According to r2SCAN meta-GGA, BiAsO4 in I41/a has a maximum phonon frequency ω$_{max}$ at the Gamma point (no NAC) of 808 cm-1, a dominant Raman peak position (700–1400 cm⁻¹ window) of 808 cm-1, a differential Raman cross-section per unit volume of the most intense peak between 700 and 1400 cm⁻¹ of 384.9 10⁻⁹ per cm and steradian, a combined scattering efficiency of all Raman peaks from 700 to 1400 cm⁻¹ (longitudinal optical phonons omitted) of 607.2 10⁻⁹ per cm and steradian and a peak area of the strongest Raman mode in the 700–1400 cm⁻¹ region normalized to the area of the entire spectrum of 37 %.
At the DFT (PBEsol) level, Ir1 Li3 Pd2 in P$\bar{6}$m2 shows a formation energy of -0.32 eV atom⁻¹.
At the r2SCAN meta-GGA level, copper monosulfide (CuS) in Cm shows an atomic volume of 16.8 Å3/atom. In experiments on CuS (P63/mmc), the volume is 17.01 Å³/atom (diffraction).
At the r2SCAN meta-GGA level, Au2 In2 La1 in I4/mmm shows a ρ of 10.53 g cm⁻³, a signed distance to the hull of all other phases (positive above) of -9 meV per atom, a cohesive energy of 3.82 eV atom⁻¹ and a N(E$_F$) of 0.49 per eV per atom.
At the DFT (PBEsol) level, H2 In1 Ti7 in P$\bar{6}$m2 shows a calculated bandgap energy of 0.00 eV.
According to DFT (PBEsol), Cu1 Nd3 S7 Sn1 in P6$_3$ has a maximum longitudinal piezoelectric stress coefficient of 1.31 C/m2, a d$_{33}$,max of 36.3 pC/N, a maximum longitudinal piezoelectric voltage coefficient of 153.7 mV m/N, a maximum shear piezoelectric coefficient of 39.8 pC/N, a d$_h$ of 7.7 pC/N and a maximum thickness-extensional electromechanical coupling k_t² of 11.2 %.
At the r2SCAN meta-GGA level, Ho1 La1 Zn2 in Fm$\bar{3}$m shows a formation energy of -0.34 eV atom⁻¹.
At the r2SCAN meta-GGA level, mercurous tungstate (Hg$_2$WO$_4$) in C2/c shows a r2SCAN starting-point direct band gap of 2.18 eV.